First-principles data

## RhCo4 (Immm)
MACE-MPA-0 (machine-learned potential) results
remark: without LO-TO splitting
highest-frequency Γ mode without LO–TO splitting: 217 cm⁻¹

## In3PAs2 (C2)
SevenNet-l3i5+D3(BJ) (machine-learned potential) results
remark: without LO-TO splitting
highest-frequency Γ mode without LO–TO splitting: 315 cm⁻¹

## ordered AlP0.75As0.25 (R3m, no. 160)
PET-MAD-S 1.6 (machine-learned potential) results
remark: without LO-TO splitting
highest-frequency Γ mode without LO–TO splitting: 466 cm⁻¹

## CuInSe2 (P3m1, no. 156)
PBEsol results
remark: without LO-TO splitting
highest-frequency Γ mode without LO–TO splitting: 224 cm⁻¹
experiment: CuInSe2 (I-42d): highest zone-centre phonon 212 cm⁻¹ (unpolarised far-infrared reflectivity)